Task: estimate the r²SCAN result for the (102) surface of MgSn2O3 (space group Pnma).
Answer: surface energy 0.50 J/m²

Q: What does HSE give for Ca3 Ga2 O12 Pb2 Si1 (space group I4_1/acd)?
A: The formation energy is -2.18 eV per atom.

Q: What does r²SCAN give for Cu1 Pt3 Y2 (space group P6_3/mmc)?
A: The formation energy is -1.04 eV per atom.

Task: estimate the r2SCAN+rVV10 result for chalcopyrite copper indium disulfide (space group I-42d).
Answer: volume 20.9 Å³ per atom
Experimentally, CuInS2 (I-42d) has a volume of 21.04 Å³/atom (diffraction).